* YRu$_3$Si$_2$ (P6/mmm): PET-MAD-S 1.6 (machine-learned potential) volume 15.9 Å³ per atom
* TiWN (P3m1), (11$\bar{2}$0) facet, 4.5 Å slab: SevenNet-0 (machine-learned potential) specific surface energy 2.41 J m-2
* barium sulfide (P6$_3$/mmc), (11$\bar{2}$0) facet, 8.7 Å slab: HSE06@PBE calculated direct gap E$_g$,dir 3.176 eV [experiment: bulk BaS (NaCl type, Fm-3m): smallest direct gap 3.94 eV (single crystal, 2 K, direct gap at X point)]
* ordered PbS$_{0.25}$Se$_{0.75}$ (P4/mmm), (110) facet, 6.0 Å slab: HSE electron affinity (EA) 2.78 eV
* ScIn$_2$N$_3$ (Cmc2$_1$), (100) facet, 16.0 Å slab: HSEsol calculated band gap 2.16 eV
* PbSi2Ge3 (P3m1), neutral Ge-on-Pb antisite, 24-atom cell, from the pure elements: r²SCAN (remark: doubtful: it includes the strain energy of another functional's geometry) formation energy -0.59 eV
* SnSSe (P3m1), Cl substitutional on S ($\mathrm{Cl_{S}}$) (site 1 of 2), 1 out of 8: PBE+D3(BJ) unit-cell edge length a 3.775 angstrom, c 11.84 angstrom, ⟨d⟩ from the doped site to its 3 NNs 2.783 angstrom, relative variation of the volume per atom 1.142 %
* Rb$_2$PtS$_2$ (Immm), Au substitutional on Pt ($\mathrm{Au_{Pt}}$), with 14.3% gold: PBE0@PBE (remark: doubtful) calculated largest energy gap near the Fermi level 1.677 eV
* Sn$_3$PtSe$_8$ (C2/m), free-standing 2D crystal, 1L: vdW-DF-cx VBM depth below vacuum 5.87 eV
* Cs$_3$Rb$_3$Au$_2$Ge$_8$ (Pmm2): GGA-PBEsol (remark: doubtful) hole effective mass m$_h$* harmonically averaged over directions 0.420 m_e
* dicesium trisulfide (Cmc2$_1$): GGA-PBE unit-cell edge length a 7.827 angstrom, unit-cell parameter b 11.16 angstrom, c 8.410 angstrom, D$_{calc}$ 3.272 g cm⁻³, mean NN distance 2.642 angstrom, smallest interatomic separation 2.101 angstrom [experiment: a = 7.712, b = 10.939, c = 8.111 Å (diffraction, on the paper's own axes), density 3.47 g/cm³]
* Ti7CN6 (R-3m): GGA-PBEsol E$_f$ -1.79 eV/atom